Li₃YAs₂ (P3̄m1) by r²SCAN => volume per atom 17.5 Å³/atom
Mg₂AgGaSe₃S (Cm) by GGA-PBEsol => volume per atom 24.3 Å³/atom
ScHfZr6 (Amm2) by GGA-PBEsol => volume per atom 22.4 Å³/atom
SiGeC₃ (Cm) by GFN1-xTB (tight binding) => volume per atom 10.6 Å³/atom
MnNi₃ (R3̄m) by r²SCAN (remark: doubtful) => volume per atom 11.2 Å³/atom; vs expt.: MnNi3 (Pm-3m): volume = 11.60 Å³/atom (diffraction)
pyrite-type palladium diselenide by r²SCAN => volume per atom 20.2 Å³/atom; vs expt.: PdSe2 (Pbca): volume = 21.20 Å³/atom (diffraction)
TaFeIr₆ (Pmma) by PET-OMat-S (machine-learned potential) (remark: not the ground state) => volume per atom 14.6 Å³/atom
HfTa₂C₂ (Immm) by PET-OMat-S (machine-learned potential) => volume per atom 13.8 Å³/atom